Q: What does r²SCAN+rVV10 give for CaPbZnCl₆ (P-31c)?
A: The Pb 6s PDOS per atom integrated over occupied states is 2.0, the normalized first moment of the occupied Pb 6s projected density of states about the VBM is -5.86 eV, the Pb 6p PDOS per atom integrated over occupied states is 1.2, the Zn 3d PDOS per atom integrated over occupied states is 10, the normalized first moment of the occupied Zn 3d projected density of states about the VBM is -5.26 eV and the Cl 3p PDOS per atom integrated over occupied states is 5.6.

Task: estimate the HSE06 result for C4N5S3 (P-1).
Answer: magnitude of the largest N magnetic moment within atomic spheres 0.26 μ_B

Task: estimate the r2SCAN result for HfFe₂P₂ (P-3m1).
Answer: max. atomic-sphere spin moment m_s 1.93 μ_B

Task: estimate the r²SCAN+U result for K₂Fe(SeO₄)₂·2H₂O (P-1).
Answer: volume per atom 13 Å³ per atom

Q: What does r2SCAN give for ScMoNi₆ (Pmm2)?
A: The average partial charge on scandium by Bader partitioning is 1.52 e, the average partial charge on molybdenum by Bader partitioning is 0.72 e and the average partial charge on nickel by Bader partitioning is -0.37 e.

Q: What does r2SCAN give for Cu₂GeF₆ (P4₂/mnm)?
A: The enthalpy of formation is -1.9 eV/atom.

Q: What does r2SCAN give for HfVPt₆ (P4/mmm)?
A: The bare Drude plasma energy is 3.39 eV, the lowest principal unscreened plasma frequency is 3.31 eV, the α_s (opaque sample) is 42 %, the visible light transmittance of a 10 nm film is 12 %, the width of the photon-energy range with hyperbolic dispersion is 0.00 eV and the average interband ε₂ between 800 and 2500 nm is 31.

Task: estimate the r²SCAN+rVV10 result for C₁₈H₂₈CuN₆O₁₀ (P-1).
Answer: Cu-site V_zz -7.79 ×10²¹ V/m², Cu quadrupolar asymmetry parameter η_Q 0.15, Cu quadrupolar coupling magnitude 41.5 MHz and maximum copper nuclear quadrupole resonance (NQR) frequency 20.8 MHz

Task: estimate the r2SCAN result for BaNiCrS₃ (Cmcm).
Answer: average partial charge on barium by Bader partitioning 1.45 e, average partial charge on nickel by Bader partitioning 0.52 e, average partial charge on chromium by Bader partitioning 1.35 e and average partial charge on sulfur by Bader partitioning -1.11 e

Q: What does r2SCAN give for VAgAu₂ (P4/mmm)?
A: The D(E_F) is 0.41 per eV per atom.

Q: What does r2SCAN give for Rb2HgO2 (I4/mmm)?
A: The volume per atom is 24 Å³ per atom.
In the lab, it shows a volume of 24.39 Å³/atom (diffraction).

Q: What does r2SCAN give for BaLa₃(BO₃)₄ (R32)?
A: The total magnetic moment per atom is 0.1 μB/atom.

Q: What does r²SCAN+rVV10 give for LiInSe2 (Pna21)?
A: The In quadrupolar coupling magnitude is 11.9 MHz and the maximum indium nuclear quadrupole resonance (NQR) frequency is 1.90 MHz.

Task: estimate the r²SCAN+rVV10 result for RbLi₂SeCl (I4mm).
Answer: electron effective mass m* 0.42 mₑ

Task: estimate the r2SCAN result for Ba₂Ca₃InAl₅ (P-6m2).
Answer: volume-specific absorption cross-section σ_abs/V of a small sphere in H₂O (400–700 nm) 20 μm²/μm³ and volume-specific absorption cross-section σ_abs/V of a small sphere in H₂O (700–1350 nm) 7.1 μm²/μm³

Task: estimate the r2SCAN result for MoPd5Au4 (P4/mmm).
Answer: DOS(E_F) (with SOC) 0.54 per eV per atom